[PBEsol+DMFT] Co4Pt5Cu in #123, +1% equibiaxial strain in (001): computed electronic band gap = 0.0 eV
[DD-RSH-CAM] SrSc2S3O in #36, +2.25% equibiaxial strain in (001): computed electronic band gap = 2.6 eV
[r²SCANh] RhSnTe in #14, -3% equibiaxial strain in (010): computed electronic band gap = 0.5 eV
[r²SCAN+rVV10] ordered Ta2.75Nb0.25Cr in #221: computed electronic band gap = 0.0 eV
[rVV10] C2H6Hg2O6S2 in #15, under 4.5 GPa: computed electronic band gap = 2.6 eV
[DFT-PBEsol] Ba2ZrSnO6 in #123: computed electronic band gap = 2.4 eV [observed: BaZr0.5Sn0.5O3 (alloy, Pm-3m): band gap 4.2 eV (UV-vis diffuse reflectance at room temperature)]
[DFT-PBEsol] CuHg2InS4 in Cm: computed electronic band gap = 0.0 eV
[optPBE-vdW] Sc3TeS2 in P-3m1, at 2 GPa: computed electronic band gap = 0.0 eV